Crystal	Space group	System	Theory	Remark	Electron affinity [eV]	measured
hafnium nickel germanide (HfNiGe)	F-43m, #216	(110) slab, t_film = 12.3 Å	HSE03	-	3.87	-
In3Bi2SbTe9	Cm, #8	freestanding sheet, 2 ML	HISS+SOC	doubtful	5.01	-
ordered AuBr0.5I0.5	-	Cl_I in a sheet, 1 in every 9 substituted	DFT-PBEsol	doubtful	3.03	-
(001) MoK2O2S2 surface	C2/c, #15	t_film = 4.1 Å	WC	-	2.84	-
lithium zinc nitride (Li4ZnN2)	R-3m, #166	(11-20) slab, t_film = 7.2 Å	DFT-PBEsol	-	2.50	-
potassium mercury chloride (K2HgCl4)	C2/m, #12	(001) slab, t_film = 6.9 Å	DFT (LDA)	-	3.03	-
magnesium silver indium sulfide (Mg2AgInS4)	Cm, #8	(010) slab, t_film = 4.1 Å	AM05	-	3.51	-
(100) GaIn2PSb2 surface	I-4m2, #119	t_film = 10.9 Å	DFT-PBEsol	-	4.10	-
ordered MgBr0.5I1.5	Pm, #6	freestanding sheet, 3 ML	r2SCAN+D3(BJ)	-	2.41	-
(10-10) β-NaN3 surface	-	t_film = 5.3 Å	rev-vdW-DF2	-	2.71	-
Rb2WF4Cl2	C2/m	(010) surface, 6.2 Å film	DFT-PBEsol	-	2.31	-
yttrium aluminum oxide (YAl3O6)	-	(100) surface slab, around 10 Å in thickness, indices relative to the ordered structure's axes	DFT-r2SCAN	-	2.08	-
(010) RhAsS surface	Pca21, #29	t_film = 17.3 Å	DFT-HSE06	-	4.48	-
molybdenum rhenium sulfide (MoReS4)	Cm, #8	freestanding sheet, 2 ML	r2SCAN+D3(BJ)	doubtful	4.49	-
Ag2InGaTe4	I-42m	(100) surface, 12.5 Å film	DFT-PBEsol	-	4.07	-
(100) ZnLiFrPo2 surface	I-4m2, #119	t_film = 9.1 Å	r2SCAN+D3(BJ)-ATM	-	3.08	-
MoWS3Se	C2/m, #12	freestanding sheet, 2 ML	HSEsol	-	4.30	-
beryllium zinc telluride (BeZn2Te3)	-	(100) surface slab, parent-cubic {110} orientation, with a thickness of about 8 Å	DFT-PBEsol	-	3.30	-
yttrium niobium oxide (YNbO4)	P2/c, #13	(010) slab, t_film = 10.8 Å	DFT-PBEsol	-	3.88	-
CaZn2P2	P-3m1	(10-11) surface, 6.1 Å film	DFT-PBEsol	-	3.89	-
(010) BiSeI surface	Pnma, #62	t_film = 6.3 Å	HSE06@PBE	-	3.94	BiSeI (Pnma): electron affinity = 4.1 eV (film, UPS ionisation energy minus the measured optical gap)
tin germanide (SnGe5)	P21/m, #11	(001) slab, hydrogen-terminated film, 10.1 Å thick	DFT-HSE06	-	4.10	-
cesium potassium palladium hydride (CsKPdH4)	I-4m2, #119	(100) slab, t_film = 9.1 Å	r2SCAN+D3(BJ)-ATM	-	1.55	-
Fr-Na-Bi compound FrNa2Bi	-	(010) surface slab, ~8 Å thick, indexed on the ordered crystal's axes, outermost Na replaced by Li	DFT-PBEsol	-	2.82	-